DFT results

With PBE0, we obtain for Cs2KYH6 (Fm-3m) a formation energy from the elements of -0.36 eV atom⁻¹.

Calculations on potassium barium aluminum oxide (KBa2AlO4) (Pnma, orthorhombic) with r2SCAN yield a V/N of 17.3 Å³/atom.

Calculations on the (001) surface of Co9GeSi2 (Pmmn) with r2SCAN yield a WF of 4.82 eV.

With HSE06 (on a learned potential's structures, which DFT didn't relax again where its forces were small, with any size correction from that potential's own relaxations, and in HSE06's lattice), we obtain for Mg4Hf7N12 (C2) (ion: Cu, by: interstitial, directions: 1) an Em (Cu_i, lowest-barrier path, HSE06) of 6.77 eV.

With derived from HSE06, and from the study of a defect (r²SCAN, against HSE06's band edges), we obtain for the H interstitial (H_i) in hafnium titanium tin oxide (Hf2TiSnO8) (P2, monoclinic) a defect formation energy of hydrogen in the +1 charge state at the hydrogen donor transition level of 1.66 eV.

With HSE06, we obtain for GaAlS3 (Cc) a calculated E_gap of 3.40 eV.

Calculations on LiTlBa2Mg4W2O8(PO4)4 (C2) with r2SCAN yield a V/N of 12.5 Å³/atom.

With r2SCAN, we obtain for CsGdF4 (Pmma) a bulk modulus B0 of 41 GPa.

Calculations on Ca4GaGe (P4/mmm) with r2SCAN yield a net magnetic moment μ of 0.16 μ_B/atom.

Calculations on NiPt intermetallic (P-3m1, trigonal) with r2SCAN yield a maximum on-site magnetic moment of 1.11 Bohr magnetons, a saturation magnetization of 0.00 T, a Fermi-level spin polarization magnitude of 0.00 % and an energy change from FM to the most stable non-FM ordering of -8 meV per magnetic atom. When Ni0.5Pt0.5 (alloy, Fm-3m) is measured, the ordered moment is 0.28 μB (for Ni, magnetic diffuse neutron scattering) and the saturation moment per atom is 0.22 μB (average moment per atom).

Calculations on indium (Fddd, orthorhombic) with r²SCAN+rVV10 yield a D_calc of 7.41 g/cm3, an E_hull (compound itself excluded from the hull) of 11 meV atom⁻¹, an E_coh of 2.65 eV atom⁻¹ and a DOS(EF) of 0.40 per eV per atom. Measurements on In (face-centred tetragonal, I4/mmm) find a density of 7.31 g/cm³ (293 K). Measurements on In (tetragonal, I4/mmm) find a cohesive energy of 2.52 eV per atom.

Calculations on lanthanum nickel antimonide (LaNi2Sb2) (P4/nmm, tetragonal) with r2SCAN yield a D_calc of 8.20 g/cm3, an E_hull (compound itself excluded from the hull) of -26 meV atom⁻¹, an E_coh of 4.41 eV atom⁻¹ and a DOS(EF) of 0.43 per eV per atom.

With HSE06, we obtain for NaPdF3 (Pnma) a calculated E_gap of 3.11 eV.

Calculations on hafnium zirconium carbide (Hf3ZrC4) (Pm-3m, cubic) with r2SCAN yield a modulus of elasticity in shear of 189 GPa and an E-modulus of 449 GPa.

Calculations on the (131) surface of scandium tungsten boride (Sc2W5B7) (Cmcm, orthorhombic) with r2SCAN yield a surface energy per unit area of 2.94 J/m^2.

With r²SCAN+D4, we obtain for the (11-21) surface of CdTe3 (P-3m1) (remark: perhaps lowered by a distortion) a surface energy per unit area of 0.06 J/m^2.

With r2SCAN, we obtain for the (10-1) surface of Na5In2Ga3O10 (C2/m) a surface energy per unit area of 0.72 J/m^2.

Calculations on lutetium tin fluoride (LuSnF7) (P2_1/c, monoclinic) with a fit to the RPA's screening (on r²SCAN's bands) yield an inverse screening length μ of 1.40 Å⁻¹.

Calculations on the (10-14) surface of Sc2NSe (R-3m, rhombohedral) with r2SCAN (remark: on (10−14), N next to Sc, H to N and Sc) yield a ΔE‡_diss(NH3*, r²SCAN) of 0.73 eV and a r²SCAN transition state energy for dissociative chemisorption of NH3 of -0.22 eV.

With r2SCAN, we obtain for the (001) surface of zirconium iron silicide (ZrFe2Si2) (I4/mmm, tetragonal) a WF of 3.52 eV.

Calculations on Ti4NiAg2 intermetallic (I4/mmm, tetragonal) with r2SCAN yield a D_calc of 6.89 g/cm3, an E_coh of 4.31 eV atom⁻¹ and a DOS(EF) of 0.577 per eV per atom.

With HSE06, we obtain for strontium beryllium oxide (Sr2BeO3) (Cmce, orthorhombic) a calculated E_gap of 5.56 eV.

Calculations on magnesium zinc oxide (Mg5Zn2O7) (Pmmn, orthorhombic) with r2SCAN yield a V/N of 9.4 Å³/atom.

Calculations on CdGaON (P-3m1, trigonal) with HSE06 yield a calculated direct band gap of 1.03 eV.